Simulation summary

[MACE-MPA-0 (machine-learned potential)] Ga2AlSb3 [I-4m2]: lowest optical phonon at the zone centre (negative if imaginary) = 56.61 cm⁻¹
[DFT-r2SCAN] lanthanum telluride (LaTe) [Fm-3m, No. 225], lattice parameters set to LaSe values: density of states within about 0.2 eV of the Fermi level = 0.543 states/eV per atom, mean Fermi velocity = 7.979 10⁵ m/s, shear modulus (Hill average) = 30.34 GPa, Young's modulus (Hill average) = 84.09 GPa, elastic constant C11 = 311.3 GPa, elastic constant C12 = 28.55 GPa
[DFT (LDA)] ZrSnSe4, sheet, +4.8% uniaxial strain in its plane, at right angles to a shortest lattice vector, other dimensions held: work function = 6.0 eV
[DFT-PBEsol] L12 SnPd3: volume = 16 Å³/atom; vs measured: volume 15.61 Å³/atom (diffraction)
[DFT-PBE] C5Ge3Si2 [Cm]: mean electron effective mass = 0.33 m_e
[MEAM (force field)] MnFeNi2 intermetallic [Pmmm, No. 47], -1% equibiaxial strain in (100): volume = 11 Å³/atom
[DFT-r2SCAN] B2 AlRu [Pm-3m]: density = 8.010 g/cm³, mean distance to the nearest neighbour = 2.583 Å, lattice constant a = 2.983 Å, mean distance from the Al site to its 8 nearest neighbours = 2.583 Å; vs measured: density 7.87 g/cm³ (CsCl type (B2), theoretical density), a = 2.992 Å (quoted from Fleischer et al.)
[HSE06@PBE] gallium yttrium nitride (GaYN2) [P-4m2, No. 115]: calculated smallest direct gap = 2.788 eV
[DFT-r2SCAN] ZnCu2GeTe4 [I-4, No. 82], +1.6% equibiaxial strain in (001): volume = 28 Å³/atom
[CHGNet 0.3.0 (machine-learned potential)] CsCl-type AlFe, (001) plane strained biaxially by +2.4%, remaining dimensions unchanged: energy relative to the unstrained cell = 11.00 meV/atom, mean in-plane stress, positive in tension = 6.383 GPa
[DFT-PBEsol] ordered In0.25Ga0.75As [P1, No. 1], Cm ordered phase, 42% dissimilar pairs: lattice constant a = 4.075 Å, lattice constant b = 7.074 Å, lattice constant c = 7.862 Å, density = 5.339 g/cm³, mean distance to the nearest neighbour = 2.482 Å
[DFT-PBEsol] SnHfGe4Si2O16 [Cm, No. 8], -3% equibiaxial strain in (100): calculated band gap = 2.7 eV
[DFT-PBEsol] HfNbN2 [P-6m2], +2% uniaxial strain along [11-20], other dimensions held: lowest optical phonon at the zone centre (negative if imaginary) = 130.1 cm⁻¹
[DFT-PBE] VBi2AsO8 [I-4, No. 82]: lattice constant a = 5.167 Å, lattice constant c = 11.82 Å, density = 7.070 g/cm³, mean distance to the nearest neighbour = 1.858 Å
[revPBE] zirconium vanadium nitride (ZrVN2) [P-6m2, No. 187] (remark: doubtful): mean Fermi velocity = 3.078 10⁵ m/s
[DFT (LDA)] pyrargyrite Ag3SbS3 [R3c, No. 161], (0001) plane strained biaxially by +2.4%, remaining dimensions unchanged: mean electron effective mass = 0.43 m_e
[PET-OMat-S (machine-learned potential)] Pt7TiSi5Ge3 [Pm, No. 6]: formation energy = -0.6 eV/atom
[RPBE] Sr2BaP2O8 [R-3m, No. 166], +1.5% equibiaxial strain in (0001): calculated smallest direct gap = 5.590 eV
[DFT-PBEsol] InBP2 [R3m, No. 160]: density of states within about 0.2 eV of the Fermi level = 0.098 states/eV per atom
[r²SCAN+D3(BJ)-ATM] Cs2SeBr6 [Fm-3m, No. 225], +1% equibiaxial strain in (001): energy relative to the unstrained cell = 0.433 meV/atom, mean in-plane stress, positive in tension = 0.196 GPa
[DFT-PBEsol] lithium zinc phosphide (LiZnP) [F-43m, No. 216], (001) plane strained biaxially by +2%, remaining dimensions unchanged: hole mass (harmonic mean over directions) = 0.206 m_e, energy relative to the unstrained cell = 5.945 meV/atom, mean in-plane stress, positive in tension = 3.166 GPa
[mBJ] ZrHfN2O [Cm, No. 8] (remark: doubtful): mean electron effective mass = 2.29 m_e
[DFT-PBE] ilmenite-type TiNiO3, under uniaxial strain of -2.4% in the [1-100] direction (remark: doubtful): mean electron effective mass = 2.48 m_e
[MACE-MPA-0 (machine-learned potential)] zirconium selenide (ZrSe2), two-dimensional (2D) nanosheet, uniaxial Δa/a_0 = -2.4%, with a the shortest lattice vector: energy relative to the unstrained cell = 4.839 meV/atom, uniaxial stress, positive in tension = -1.557 N/m